First-principles data

formula	space group	system	theory	remark	result	experimental value
orthorhombic PtSi	-	(001) in-plane biaxial strain of -1%	PBE	-	density of states within about 0.2 eV of the Fermi level 0.250 states/eV per atom; energy relative to the unstrained cell 2.663 meV/atom; mean in-plane stress, positive in tension -2.675 GPa	-
VTiTe4	P2/m, no. 10	-	rVV10	-	net moment 0.23 μB/atom	-
ordered GeSTe0.5Se0.5	-	sheet	PBE	-	density of states within about 0.2 eV of the Fermi level 0.323 states/eV per atom	-
MgZn3S4	Pmm2	-	LAK	-	hole mass (harmonic mean over directions) 0.518 m_e	-
Fe4SbP	P4mm	-	PBE	-	net moment 0.00 μB/atom	-
Co3IrSi8	C2/m	-	r2SCAN	-	energy of formation -0.43 eV/atom	-
ordered Ge0.5Si2.5N4	R-3m, no. 166	(0001) in-plane biaxial strain of -3%	PET-OMat-S (machine-learned potential)	-	energy relative to the unstrained cell 39.40 meV/atom; mean in-plane stress, positive in tension -25.88 GPa	-
Zr9Co7In14	Fm-3m, no. 225	-	PBE	-	volume 19.9 Å³/atom	-
ZrGeO4	Cmmm, no. 65	at p = 1.5 GPa	PBEsol	-	volume 11.1 Å³/atom	ZrGeO4 (I41/a) at ambient pressure: volume 10.41 Å³/atom (diffraction)
InBaH3	Pm-3m, no. 221	-	vdW-DF-cx	-	energy of formation -0.17 eV/atom	-
zinc-blende Si0.5Ge0.5	-	-	PBE	-	volume 22.1 Å³/atom	-
Sr2LaRuO6	R-3, no. 148	-	MACE-MPA-0 (machine-learned potential)	not the ground state	bulk modulus 115 GPa	-
WN	P63mc	+2% uniaxial strain along [0001]	r2SCAN	-	density of states within about 0.4 eV of the Fermi level 0.401 states/eV per atom	-
LiBiCr4O8	I-4m2, no. 119	+3.6% strain applied along the [100] axis	PBEsol	-	lattice constant c 8.167 Å; density 5.893 g/cm³; mean distance to the nearest neighbour 1.999 Å; shortest distance from Bi to its first shell of neighbours 2.161 Å; longest distance from Bi to its first shell of neighbours 2.183 Å; mean transverse strain -1.581 %	-
Ba2PbSnO6	P4/mmm, no. 123	-	PBEsol	-	volume 14.9 Å³/atom	-
6H-ZnS	-	-	PBEsol+D3	-	lowest optical phonon at the zone centre (negative if imaginary) 47.10 cm⁻¹	-
Pb6ZnS7	R-3m, no. 166	-	r2SCAN	-	mean electron mass 0.27 m_e	-
InGa3N4	P3m1	-	PBE	-	volume 12.8 Å³/atom	-
Ba3Sn2	P43212, no. 96	-	mBJ	-	hole mass (harmonic mean over directions) 0.872 m_e	-
ordered Hf0.75Zr0.25O2	Pmm2, no. 25	-	r2SCAN	-	energy relative to the I-42m order -0.068 meV/atom	-
Bi2Se	P-3m1, no. 164	-	r²SCAN+D3(BJ)	-	density of states within about 0.4 eV of the Fermi level 0.462 states/eV per atom	-
PbSi4CGe4	Imm2, no. 44	(001) in-plane biaxial strain of +1%	PBE	-	energy relative to the unstrained cell 1.583 meV/atom; mean in-plane stress, positive in tension 1.265 GPa	-
Sn3PtSe8	C2/m	-	rev-vdW-DF2	-	shortest distance from Pt to its first shell of neighbours 2.537 Å; longest distance from Pt to its first shell of neighbours 2.540 Å	-
CuO	P63mc	-	PBE	-	volume 11.8 Å³/atom	CuO (C2/c): volume 10.13 Å³/atom (diffraction)